| Crystal | Space group | Case | Functional | Result | experimental value |
|---|---|---|---|---|---|
| In4NAs3 | R3m | -1.6% biaxial strain in the (0001) plane | r²SCAN | lattice parameter a 4.062 Å; lattice constant c 41.16 Å; volumetric mass density 5.912 g/cc; average nearest-neighbor distance 2.447 Å; shortest As–X distance (X in the first shell) 2.565 Å; longest As bond length in the first coordination shell 2.643 Å | - |
| tetragonal MgZn2O3 | I4/mmm | - | r²SCAN | lattice parameter a 3.008 Å; lattice constant c 12.74 Å; volumetric mass density 5.847 g/cc; average nearest-neighbor distance 2.116 Å; shortest Zn–X distance (X in the first shell) 2.127 Å; longest Zn bond length in the first coordination shell 2.137 Å | - |
| β-cristobalite-type GeO2 | I-42d | +2.4% uniaxial strain along [001] | HSE06 | lattice parameter a 5.066 Å; lattice constant c 7.769 Å; volumetric mass density 3.485 g/cc; average nearest-neighbor distance 1.738 Å; shortest O–X distance (X in the first shell) 1.738 Å; longest O bond length in the first coordination shell 1.738 Å | unstrained GeO2 (α): density 6.239 g/cm³ |
| SnGe | P63mc | - | r²SCAN | lattice parameter a 4.317 Å; lattice constant c 7.118 Å; volumetric mass density 5.530 g/cc; average nearest-neighbor distance 2.649 Å; shortest Ge–X distance (X in the first shell) 2.649 Å; longest Ge bond length in the first coordination shell 2.663 Å | - |
| orthorhombic Li2TaNbO6 | Amm2 | +1% biaxial strain in the (001) plane | r²SCAN | lattice parameter a 5.702 Å; length of lattice vector b 6.627 Å; lattice constant c 7.446 Å; volumetric mass density 4.529 g/cc; average nearest-neighbor distance 1.895 Å; shortest Ta–X distance (X in the first shell) 1.785 Å | - |
| tetragonal SrCo2Ge2 | I4/mmm | - | r²SCAN | lattice parameter a 3.988 Å; lattice constant c 10.98 Å; volumetric mass density 6.674 g/cc; average nearest-neighbor distance 2.497 Å | a = 4.08, c = 10.65 Å |
| In2Te5 | I4/m | - | r²SCAN | lattice parameter a 8.252 Å; lattice constant c 7.423 Å; volumetric mass density 5.700 g/cc; average nearest-neighbor distance 2.864 Å | - |
| rhombohedral YScCS | R3m | - | r²SCAN | lattice parameter a 3.591 Å; lattice constant c 18.40 Å; volumetric mass density 4.312 g/cc; average nearest-neighbor distance 2.488 Å | - |
| tetragonal KCuO | I4/mmm | -1.5% biaxial strain in the (001) plane | HSE06 | lattice parameter a 9.219 Å; lattice constant c 5.552 Å; volumetric mass density 3.340 g/cc; average nearest-neighbor distance 2.106 Å; shortest Cu–X distance (X in the first shell) 1.821 Å; longest Cu bond length in the first coordination shell 1.821 Å | unstrained KCuO (I4/mmm): a = 9.35, c = 5.44 Å (diffraction); unstrained KCuO (KAgO type, I-4m2): density 3.32 g/cm³ (X-ray density) |
| tetragonal NbFe2Ni | P4/mmm | at 2.5 GPa | r²SCAN | lattice parameter a 3.654 Å; lattice constant c 3.711 Å; volumetric mass density 8.825 g/cc; average nearest-neighbor distance 2.583 Å; mean Nb-site bond distance (CN = 12) 2.597 Å | - |
| cubic Ti6PtPd | Pm-3 | - | r²SCAN | lattice parameter a 5.032 Å; volumetric mass density 7.672 g/cc; average nearest-neighbor distance 2.574 Å | - |
| rhombohedral MgRh5 | R32 | -2.4% biaxial strain in the (0001) plane | r²SCAN | lattice parameter a 4.613 Å; lattice constant c 13.30 Å; volumetric mass density 10.95 g/cc; average nearest-neighbor distance 2.656 Å; shortest Mg–X distance (X in the first shell) 2.664 Å; longest Mg bond length in the first coordination shell 2.699 Å | - |